## Cu2NF [P-4m2, tetragonal]
SevenNet-0 (machine-learned potential) results
volume: 11.9 Å³/atom

## NbBiSe4 [Cmmm, orthorhombic]
PBE results
volume: 28.8 Å³/atom

## SnGe2SiO8 [Pmmm, orthorhombic]
r2SCAN results
volume: 9.7 Å³/atom

## InCdAlO4 [R3m, rhombohedral]
LDA results
volume: 11.9 Å³/atom

## TiNbN2 [P2/m], +1.6% biaxial strain in the (001) plane
r2SCAN results
volume: 10.4 Å³/atom

## AlGa3N4 [P-43m, cubic], +1% uniaxial strain parallel to [111]
PET-OMAD-S (machine-learned potential) results
volume: 11.2 Å³/atom

## MoNbS2Se2 [P-6m2, hexagonal]
r2SCAN+D3(BJ) results
volume: 19.9 Å³/atom

## Te-I, +1% uniaxial strain parallel to [1-100]
PBE+D3 results
volume: 33.8 Å³/atom
experimental value: unstrained Te (P3121): volume = 33.94 Å³/atom (diffraction)

## ScMgSe2I [I-4m2, tetragonal], pressurized to 6 GPa
r2SCAN results
volume: 26.5 Å³/atom

## CdCl2 [Pbcn, orthorhombic]
r2SCAN results
volume: 24.7 Å³/atom
experimental value: CdCl2 (R-3m): volume = 24.94 Å³/atom (diffraction)

## BAlSb2 [R3m, rhombohedral]
CHGNet 0.3.0 (machine-learned potential) results
remark: doubtful: it relaxed to a cell whose proportions differ from the given one's by over 8%
volume: 22.8 Å³/atom

## Ni2LaP2 [I4/mmm, tetragonal]
PBE results
volume: 15.5 Å³/atom
experimental value: volume = 15.47 Å³/atom (diffraction)